Simulation summary

With HSE06 hybrid DFT, we obtain for Sr(OH)Br (C2/m) a calculated lowest direct bandgap of 5.75 eV.
Calculations on MoCl2 (C2/m) with r2SCAN+D4 yield an average volume per atom of 22.7 A^3/atom. In experiments on MoCl2 (Cmce), the volume is 24.79 Å³/atom (diffraction).